Calculated properties

## Be$_{3}$MgO$_{4}$ in I$\bar{4}$2m, (100) biaxial strain, ε = -1.5%
DFT-PBE results
energy relative to the unstrained cell: 3.311 meV/atom
mean in-plane stress, positive in tension: -4.216 GPa

## STaTe in R3m
rVV10 results
volume: 24.0 Å³/atom

## GePb$_{5}$Sn$_{2}$ in P3m1, +1.5% [0001] uniaxial strain, lateral dimensions fixed
DFT-PBEsol results
mean distance to the nearest neighbour: 2.861 Å
shortest distance from Ge to its first shell of neighbours: 2.763 Å
longest distance from Ge to its first shell of neighbours: 2.832 Å

## ordered Ge$_{0.125}$Si$_{0.875}$ in Amm2, (100) plane strained biaxially by +1%, remaining dimensions unchanged
DFT-PBEsol results
electron effective mass: 0.30 m_e

## MgCr2O4 in Cmc21, -1% uniaxial strain along [001]
DFT-PBE results
remark: doubtful
hole mass (harmonic mean over directions): 8.611 m_e

## Ti3C2 MXene in P63/mmc, at 8 GPa
DFT-PBEsol results
change in volume: -4.720 %

## MoSeTe in P6$_{3}$mc
DFT (LDA) results
calculated band gap: 0.56 eV

## Hg$_{3}$SeTe$_{2}$ in P3m1, -1.2% [0001] uniaxial strain
Stillinger-Weber (force field) results
volume: 31.6 Å³/atom

## fct CoPt, antiferromagnetic order between adjacent (100) planes
DFT (r2SCAN) results
remark: doubtful: it includes the strain energy of another functional's geometry
energy relative to the ferromagnetic start: 33.91 meV per Co atom

## L12 Cu$_{3}$Pd, (001) biaxial strain, ε = +2%
PET-OMat-S (machine-learned potential) results
energy relative to the unstrained cell: 4.113 meV/atom
mean in-plane stress, positive in tension: 2.371 GPa

## AgBiO$_{12}$V$_{4}$ in P$\bar{1}$, 5 GPa
DFT (r2SCAN) results
volume: 11.7 Å³/atom

## PtS$_{4}$Zr in P2/m
GW (G₀W₀@PBE) results
calculated smallest direct gap: 1.378 eV

## ordered In$_{0.5}$Al$_{0.5}$N in P3m1
HSEsol results
calculated band gap: 1.69 eV
expt.: In0.5Al0.5N (alloy, wurtzite, P63mc): optical gap = 2.56 eV (film, sputtered on sapphire, degenerate n-type 10^20-10^21 cm-3, Burstein-Moss shifted)

## TiSiO$_{4}$ (titanium orthosilicate) in Cmmm
mBJ results
calculated band gap: 2.26 eV

## ordered CdS$_{0.5}$Se$_{0.5}$ in P3m1, (11$\bar{2}$0) plane strained biaxially by +2.25%, remaining dimensions unchanged
DFT-PBEsol results
hole mass (harmonic mean over directions): 0.240 m_e
mean in-plane stress, positive in tension: 2.600 GPa

## bcc indium metal
rSCAN results
volume: 26.5 Å³/atom
expt.: In (I4/mmm): volume = 25.49 Å³/atom (diffraction)